Compound  Symmetry  System  experiment  Theory  Result
Na₂PdH₂  I4/mmm, No. 139  -  -  r2SCAN+rVV10  density 3.71 g/cm³; energy above competing phases -36 meV/atom; cohesive energy 2.58 eV/atom; states at Fermi level 0.07 per eV per atom
Ba3PdSc2O7  P4/mmm  temperature: 300  -  Boltzmann equation in PET-MAD, on a structure that the potential relaxed and DFT didn't  mean width of the phonons, as a share of their frequency, at 300 K by the Boltzmann equation in a learned potential 12.22 %
La₂RhIrB₂  P2₁, No. 4  -  -  r2SCAN  volume 19.1 Å³/atom
AuBSe₂  Pna2₁, No. 33  (011) surface  -  r2SCAN  surface energy 0.11 J/m2
K₂TiTeO₆  Fm3̄m, No. 225  (100) surface  -  r2SCAN  surface energy 0.83 J/m2
Po₃Se₄  R3̄m, No. 166  -  -  r2SCAN+rVV10  spin polarisation of the current, negative for the minority spin 0.00 %; root-mean-square Fermi velocity 9.22 10⁵ m/s; lowest plasma frequency of any direction 4.83 eV; resistivity times mean free path 10.5 10⁻¹⁶ Ω m²; resistivity times mean free path, along the best axis 8.7 10⁻¹⁶ Ω m²; resistivity times mean free path, along the worst axis 17.7 10⁻¹⁶ Ω m²
Li₂Rh₃Al₅  I4/m, No. 87  -  -  PBEsol  magnetic moment 0.00 μB/atom
HfSiP  Cmcm, No. 63  -  -  a learned potential, on a structure that the potential relaxed and DFT didn't  volume by a learned potential, on a structure that it relaxed and DFT didn't 15.96 Å³ per atom; formation energy by a learned potential, on a structure that it relaxed and DFT didn't -0.648 eV per atom; energy above rivals by a learned potential, on a structure that it relaxed and DFT didn't 313 meV per atom
Ag₂BeGeSe₄  I4̄, No. 82  -  -  r2SCAN  volume 23.0 Å³/atom
Zn₂AuInTe₄  I4̄2m, No. 121  (110) surface  -  r2SCAN+rVV10  surface energy 0.38 J/m2
2H-BaMnO₃  P6₃/mmc, No. 194  -  volume = 13.54 Å³/atom (diffraction)  r2SCAN+U  volume 13.7 Å³/atom
Ni₃Sc₁₂N₁₂H₂  Immm, No. 71  gap: HSE06  -  Meep, on r2SCAN  mask's difference in best focus between two pitches 6.7 nm; contrast of the mask's dense lines 99.3 %